| Compound | Symmetry | System | measured | Theory | Result |
|---|---|---|---|---|---|
| TiCuGaAl intermetallic | No. 47 | - | - | MS1 | DOS near E_F (about ±0.2 eV) 0.432 states/eV per atom; average Fermi velocity 4.839 10⁵ m/s |
| BaHfBi2 intermetallic | No. 166 | (0001) in-plane biaxial strain of -1% | - | LDA (VWN) | DOS near E_F (about ±0.2 eV) 0.255 states/eV per atom; average Fermi velocity 5.684 10⁵ m/s |
| FePt | P4/mmm | on the lattice of TaPt | FePt (P4/mmm): ordered moment = 2.8 μB (for Fe, by neutron diffraction, on a bulk sample) | GGA-PBEsol | DOS near E_F (about ±0.2 eV) 0.775 states/eV per atom; average Fermi velocity 4.590 10⁵ m/s; DOS spin polarization near E_F -47.67 %; maximum local spin moment 3.155 Bohr magnetons |
| La2AgGa3 intermetallic | No. 8 | - | - | AM05 | DOS near E_F (about ±0.2 eV) 0.513 states/eV per atom |
| ZrPd3 intermetallic | No. 139 | in the unit cell of TaPd3 | - | r2SCAN+SOC | DOS near E_F (about ±0.2 eV) 0.345 states/eV per atom; average Fermi velocity 5.269 10⁵ m/s |
| HfRh2Ni intermetallic | No. 123 | - | - | r2SCAN+rVV10 | DOS near E_F (about ±0.2 eV) 0.934 states/eV per atom; average Fermi velocity 3.393 10⁵ m/s |
| Zr2Se | P63/mmc | - | - | HISS | DOS near E_F (about ±0.2 eV) 0.388 states/eV per atom |
| TiCoAgCu | P4mm | at 6 GPa | - | GGA-PBEsol | DOS near E_F (about ±0.2 eV) 0.891 states/eV per atom; average Fermi velocity 2.113 10⁵ m/s; direction-averaged Drude plasma frequency 3.685 eV; bare in-plane plasma frequency ω_p,ab 4.147 eV; Drude ħω_p (c-axis component) 2.518 eV; (ρλ)_avg over directions 11.85 10⁻¹⁶ Ω m² |
| magnesium indium nitride Mg3InN | No. 221 | - | - | r²SCAN | DOS near E_F (about ±0.2 eV) 0.273 states/eV per atom; Voigt–Reuss–Hill shear modulus 50.52 GPa; Young's modulus (Voigt–Reuss–Hill average) 124.7 GPa; C11 123.4 GPa; C12 55.50 GPa; C44 65.97 GPa |
| TiCu2 intermetallic | No. 227 | - | - | HSE | DOS near E_F (about ±0.2 eV) 0.445 states/eV per atom; DOS spin polarization near E_F -7.35 %; maximum local spin moment 1.685 Bohr magnetons |
| LaPdGe2Si | No. 107 | (100) in-plane biaxial strain of -2% | - | MS2 | DOS near E_F (about ±0.2 eV) 0.275 states/eV per atom |
| Sc2RhZn3 intermetallic | No. 166 | - | - | HSE | DOS near E_F (about ±0.2 eV) 0.521 states/eV per atom |